Simulation summary

WCoNi2 (space group I4/mmm), (100) surface, 7.0 Å film; EAM (force field); γ_surf: 2.1 J m⁻²
Ta3NbMo4 (space group Im-3m); DFT (PBEsol); E_f: -0.2 eV atom⁻¹
Ga4Pt4Ca3 (space group I-42m, no. 121), gallium-site aluminum (Al(Ga)), 1 of 12 replaced; PET-OMat-S (machine-learned potential); energy of substitution: -0.3 eV
Pb6SSeTe4 (space group P1, no. 1), lead-site tin (Sn(Pb)) (next to 2 S and 4 Te), 1 of 18 replaced; DFT-LDA (remark: doubtful: it includes the strain energy of another functional's geometry); energy of substitution: 0.3 eV
HgCd5Se6 (space group Cm, no. 8), selenium-site arsenic (As(Se)) (site 4 of 6), 1 of 18 replaced; HSE06 hybrid DFT (remark: doubtful); calculated widest DOS gap near the Fermi level EF: 0.397 eV
Ni3Ru5 (space group P3m1, no. 156); DFT (PBEsol); mean density of states in a window of roughly ±0.2 eV centred on EF: 1.216 states/eV per atom; VRH shear modulus G: 133.1 GPa; VRH-averaged elastic modulus E: 346.2 GPa; elastic stiffness constant C11: 498.0 GPa; elastic stiffness constant C12: 204.5 GPa; elastic stiffness constant C13: 174.4 GPa
ordered Mg0.4Cd0.6Se0.4Te0.6 (space group I-4m2, no. 119), (100) surface plane, 6.7 Å thick film; optPBE-vdW; E_vac − E_CBM: 4.1 eV
Sn2AuPdLa (space group P2_1/m, no. 11), (010) surface plane, 4.6 Å thick film; r2SCAN meta-GGA; γ_surf: 0.9 J m⁻²
Ga3IrY2 (space group P6_3/mmc, no. 194), (10-10) surface plane, 14.1 Å thick film; DFT (PBEsol); WF: 3.2 eV
ZrRhSn (space group P-62c), Ag substituting for Rh (9-fold site), 1 in 12; PET-MAD-S 1.6 (machine-learned potential); energy of substitution: 2.2 eV
RuPbTeO6 (space group P312, no. 149), (11-20) surface plane, 10.5 Å thick film; HSE03; magnetic moment per atom: 0.1 μB/atom
Bi2SSe2 (space group R3m, no. 160), 2D slab, 3-layer stack; HSE06+D3; ⟨dNN⟩: 2.836 Å; vertical distance between the top and bottom atoms: 26.41 Å; average spacing between adjacent layers: 9.787 Å
TaMg2N3 (space group C2/c, no. 15), (110) surface plane, 9.9 Å thick film; vdW-DF-C09; E_vac − E_CBM: 2.3 eV
Mn2MgF6 (space group R-3, no. 148), (0001) surface plane, 10.1 Å thick film; MACE-MPA-0 (machine-learned potential); γ_surf: 0.2 J m⁻²
NiRb2S2 (space group Immm, no. 71); r2SCAN meta-GGA; a-axis lattice constant: 3.450 Å; b lattice parameter: 7.307 Å; c lattice constant: 9.864 Å; theoretical density: 3.923 g/cm^3; ⟨dNN⟩: 2.697 Å; minimum nearest-neighbour distance: 2.252 Å
ZnPtSc (space group Cmcm, no. 63), neutral zinc vacancy (V(Zn)), supercell of 36 atoms; HSE06 hybrid DFT; mean density of states in a window of roughly ±0.4 eV centred on EF: 0.400 states/eV per atom
ordered In0.25Ga0.75Te0.75Se0.25 (space group P3m1, no. 156), gallium-site mercury (Hg(Ga)) (site 1 of 3), 1 of 12 replaced; r²SCAN+D3(BJ); a-axis lattice constant: 4.088 Å; c lattice constant: 16.79 Å; average nearest-neighbor distance at the 4-coordinate dopant site: 2.734 Å; lattice volume change on a per-atom basis: -0.241 %
ecandrewsite (TiZnO3), zinc-site antimony (Sb(Zn)), 1 of 8 replaced; r2SCAN meta-GGA; total magnetic moment per cell: 1 μ_B; largest local magnetic moment (spin contribution): 0.119 μ_B
NiAs-type IrSb, (11-20) surface plane, 6.0 Å thick film; r2SCAN meta-GGA; γ_surf: 1.3 J m⁻²
YLaSbO2 (space group I4mm, no. 107); DFT (PBEsol); mean density of states in a window of roughly ±0.4 eV centred on EF: 0.161 states/eV per atom
CdAlPd6 (space group P4/mmm, no. 123); r2SCAN meta-GGA; volume per atom: 15 A^3/atom
RbKC2 (space group Pnma); PET-MAD-S 1.6 (machine-learned potential); E_f: 0.1 eV atom⁻¹
MgBi2O6 (space group P42/mnm); evGW0@r²SCAN; calculated band gap: 1.2 eV; vs observed: band gap = 1.66 eV (trirutile, powder, UV-Vis diffuse reflectance)
MgPd2Ga (space group Fm-3m), (110) surface, 4.4 Å film; BLYP; mean density of states in a window of roughly ±0.2 eV centred on EF: 0.443 states/eV per atom
MoW6Nb (space group P4/mmm, no. 123), neutral antisite molybdenum on the niobium sublattice (Mo(Nb)), 32-atom cell, μi = μi(pure element); DFT (PBEsol); E_form: 0.3 eV
K2Cr3O10 (space group P21/c), neutral O vacancy (site 9 of 10), 60-atom cell; DFT (PBEsol); average outward breathing displacement of the defect's nearest neighbours: -0.236 Å; maximum host-atom displacement: 1.174 Å
ordered MgGa1.5Al0.5O4 (space group C2/m, no. 12), neutral oxygen vacancy (V(O)) (next to 1 Al, 1 Ga and 2 Mg), supercell of 28 atoms; r2SCAN meta-GGA; average outward breathing displacement of the defect's nearest neighbours: -0.013 Å; maximum host-atom displacement: 0.264 Å
Nb3CN2 (space group R32, no. 155), neutral antisite nitrogen on the carbon sublattice (N(C)), 48-atom cell, μi = μi(pure element); MACE-MPA-0 (machine-learned potential); E_form: -1.5 eV
SnPtPd7 (space group Fmm2, no. 42); SevenNet-l3i5 (machine-learned potential); E_f: -0.2 eV atom⁻¹
ordered Hg0.4Zn0.6Se0.4Te0.6 (space group Cm, no. 8), neutral oxygen at an interstitial site (O(i)), 30-atom cell, μi = μi(pure element); r2SCAN meta-GGA; E_form: -0.3 eV
AuPd4Sc (space group Cmmm, no. 65), (100) surface plane, 8.0 Å thick film; r2SCAN meta-GGA; WF: 4.6 eV
Au4La (space group I4/mmm, no. 139), (001) surface plane, 4.8 Å thick film; TM (remark: doubtful); WF: 4.0 eV